Calculated properties

NaF₂ (space group No. 71)
functional: r2SCAN meta-GGA
volume per atom: 12.6 Å3/atom

C₁₈H₁₆N₂O₂ (space group No. 30)
functional: r²SCAN+rVV10
volume per atom: 8.7 Å3/atom

K₂Mn₃S₄ (space group No. 13)
functional: r2SCAN meta-GGA
volume per atom: 23.4 Å3/atom

Cs7Fe4F15 (space group P21/c)
functional: r²SCAN+U
volume per atom: 19.8 Å3/atom
measured: volume 19.86 Å³/atom (diffraction)

KOH (space group No. 36)
functional: r2SCAN meta-GGA
volume per atom: 13.6 Å3/atom
measured: KOH (P21/c): volume 14.04 Å³/atom (diffraction)

Ba₇As₄O (space group No. 12)
functional: r²SCAN+rVV10
volume per atom: 36.1 Å3/atom

LaPt₃In₃ (space group No. 176)
functional: r2SCAN meta-GGA
volume per atom: 23.1 Å3/atom

Pu2MnH6 (space group Fm-3m)
functional: r2SCAN meta-GGA
volume per atom: 10.0 Å3/atom

KUTaS₆ (space group No. 149)
functional: r²SCAN+rVV10
volume per atom: 27.3 Å3/atom

Sr₃GeO₅ (space group No. 140)
functional: r2SCAN meta-GGA
volume per atom: 14.8 Å3/atom

Rh₆IrZn (space group No. 12)
functional: r2SCAN meta-GGA
volume per atom: 13.7 Å3/atom

Ni₁₂Sn₃As (space group No. 123)
functional: r2SCAN meta-GGA
volume per atom: 12.2 Å3/atom

Al₂MoO₄(TeO₃)₂ (space group No. 62)
functional: r2SCAN meta-GGA
volume per atom: 12.8 Å3/atom

A-site-ordered perovskite HoCu₃Mn₄O₁₂
functional: r²SCAN+U
volume per atom: 9.5 Å3/atom

Sc₃CuSe (space group No. 63)
functional: r2SCAN meta-GGA
volume per atom: 20.8 Å3/atom

C₉H₁₅ClN₂O₃ (space group No. 4)
functional: r²SCAN+rVV10
volume per atom: 9.3 Å3/atom

Ta₂VMo₃ (space group No. 123)
functional: r2SCAN meta-GGA
volume per atom: 15.9 Å3/atom

NbPt₉In₂ (space group No. 123)
functional: r2SCAN meta-GGA
volume per atom: 16.0 Å3/atom

Ac₂PH₂Cl (space group No. 164)
functional: r2SCAN meta-GGA
volume per atom: 21.4 Å3/atom

Rb₂U₂PuTe₆ (space group No. 12)
functional: r²SCAN+rVV10
volume per atom: 41.2 Å3/atom

GdYb₃V₄O₁₆ (space group No. 21)
functional: r2SCAN meta-GGA
volume per atom: 13.1 Å3/atom

Fr₂RbYbF₆ (space group No. 225)
functional: r2SCAN meta-GGA
volume per atom: 22.4 Å3/atom

Ta2Ir2AlSb (space group I-42d)
functional: r2SCAN meta-GGA
volume per atom: 19.0 Å3/atom

NbCoGa (space group No. 194)
functional: r2SCAN meta-GGA
volume per atom: 14.2 Å3/atom

RbTlMo2O8 (space group P-3m1)
functional: r2SCAN meta-GGA
volume per atom: 19.5 Å3/atom

NaLi₂HfF₈ (space group No. 82)
functional: r2SCAN meta-GGA
volume per atom: 11.4 Å3/atom

Rb2Sr2NpO6 (space group C2/m)
functional: r2SCAN meta-GGA
volume per atom: 20.0 Å3/atom

Pd₆In₂Sb (space group No. 189)
functional: r2SCAN meta-GGA
volume per atom: 17.1 Å3/atom

BaAg3Si (space group P4/nmm)
functional: r2SCAN meta-GGA
volume per atom: 23.2 Å3/atom

Ba3GaO (space group Pm-3m)
functional: r²SCAN+rVV10
volume per atom: 31.5 Å3/atom

BaLuGe₄N₇ (space group No. 186)
functional: r2SCAN meta-GGA
volume per atom: 13.2 Å3/atom

Zr₂Co₂Au (space group No. 127)
functional: r2SCAN meta-GGA
volume per atom: 16.4 Å3/atom